| Crystal | Space group | Functional | Compression modulus [GPa] | measured |
|---|---|---|---|---|
| In₂GeTe | No. 122 | PBEsol | 42 | - |
| HgCdSTe | R3m | Stillinger-Weber (force field) | 50 | - |
| YInCu₂Te₄ | No. 10 | PET-OMat-S (machine-learned potential) | 37 | - |
| Mg₃Hf₂ZrNi₆ | No. 71 | PET-OMat-S (machine-learned potential) | 123 | - |
| NiAuBi₃ | No. 11 | HSE06 | 50 | - |
| Cs₂RbTlPd₂S₄ | No. 8 | MACE-MPA-0 (machine-learned potential) | 22 | - |
| ScGaSb2S6 | Pm | PBEsol | 30 | - |
| SrCuSn3 | I4mm | PBEsol | 57 | - |
| indium(III) phosphate | No. 141 | SevenNet-0+D3(BJ) (machine-learned potential) | 154 | InPO4 (Cmcm): bulk modulus = 97 GPa (powder, synchrotron XRD in a diamond anvil cell) |
| Sc₂PdAg | No. 123 | MACE-MPA-0 (machine-learned potential) | 79 | - |
| Mg₃Sc₄Ti | No. 123 | PET-OMat-S (machine-learned potential) | 50 | - |
| ordered Y₃Zn₂Al₀.₅Ga₀.₅ | No. 12 | PBEsol | 68 | - |
| Rb2LaBiTe2S2 | P2/m | CAM-B3LYP | 31 | - |
| Co₇Au | No. 225 | PBEsol | 228 | - |
| MgNi₃Sc₄ | No. 229 | LDA | 106 | - |
| Zr₂CTe | No. 194 | PBEsol | 149 | - |